Calculated properties

When Ba16InAl31O64 (P1) is calculated with r2SCAN, the formation energy is -3.3 eV atom⁻¹. When SrTeO4 (Pbcn) is calculated with PBE0, the formation energy is -1.8 eV atom⁻¹. We ran r2SCAN on ZrAl2Si (I-4m2) and found that its shear elastic modulus is 91 GPa and its elastic modulus (E) is 216 GPa. We ran derived from HSE06, and from the study of doping limits (r2SCAN+rVV10, against HSE06's band edges) on YAsTe (Pnma) and found that its energy difference between the n-type and p-type doping limits is 1.57 eV. When SrCo2V2O8 (I41/acd) is calculated with r2SCAN+U, the shear elastic modulus is 39 GPa and the elastic modulus (E) is 103 GPa. We ran r2SCAN on IrP3O9 (P-1) and found that its hole polaron level depth (ε_pol − E_VBM) is 1.21 eV and its self-trapping energy of the hole polaron is 0.546 eV. We ran r2SCAN+rVV10 on Gd2HgO4 (C2/m) and found that its bulk modulus B0 is 121 GPa. We ran r2SCAN on double perovskite Sr2CaIrO6 and found that its site magnetic moment (max.) is 1.18 Bohr magnetons, its net magnetization is 0.00 T and its energy by which FM order is favored over the best competing order is -42 meV per magnetic atom. Measurements on it find an ordered moment of 1.33 μB (for Ir, by neutron diffraction). When Y3Ag4Al4 (Immm) is calculated with r2SCAN, the formation energy is -0.4 eV atom⁻¹. We ran r2SCAN on Tl2ThTe3 (C2/m) and found that its formation energy is -1.0 eV atom⁻¹. When Bi3InTe6 (Cm) is calculated with r2SCAN+rVV10, the magnetic moment per atom is 0.0 μB/atom. We ran r2SCAN on the YCo9Si4 (1 1 2) surface (I4/mcm) and found that its γ_surf is 2.3 J/m2. When Ca8CoSi8F48 (P1) is calculated with r2SCAN, the formation energy is -3.6 eV atom⁻¹. We ran HSE06+D3 on ordered Hg0.2Cd0.8S (R3m) and found that its formation energy is -0.6 eV atom⁻¹. When ordered Mg0.5Hg0.25Cd0.25Se (I-42m) is calculated with r2SCAN+rVV10, without spin-orbit coupling, averaged at 300 K, over all directions, the average effective mass of holes is 0.92 m_e. We ran r2SCAN+rVV10 on the KNaSe (0 0 1) surface (Pnma) and found that its γ_surf is 0.5 J/m2. When ScHf5N3 (C2/m) is calculated with r2SCAN, the Wulff shape elongation is 1.02, the flatness of the Wulff polyhedron is 1.03, the weighted surface energy of the Wulff shape is 2.105 J/m2, the ΔEf (5 nm particle) is -1.088 eV atom⁻¹ and the sphericity Ψ of the equilibrium particle shape is 0.94. We ran r2SCAN on MnRuAs2 (P21/m) and found that its magnetic moment per atom is 0.0 μB/atom. We ran r2SCAN+rVV10 on Tl2ZnCl8 (C2/m) and found that its bulk modulus B0 is 18 GPa. We ran r2SCAN on the UMoSi (1 0 1) surface (Pnma) (remark: on (101), next to Si and U) and found that its final-state energy for H2 dissociation onto adjacent sites (r2SCAN) is -0.65 eV. We ran r2SCAN+rVV10 on BaHf4S8 (R-3m) and found that its average volume per atom is 26 A^3/atom. When AgTaN2 (I-42d) is calculated with r2SCAN, the average volume per atom is 15 A^3/atom. We ran r2SCAN on Tl2Mn2O7 (Fd-3m) and found that its shear elastic modulus is 89 GPa and its elastic modulus (E) is 232 GPa. When N at an interstitial site (N_i) in CaGdO2 (R-3m) is calculated with r2SCAN (remark: with one O atom pushed out of its site), the ΔV on adding one N atom is 20.5 Å^3.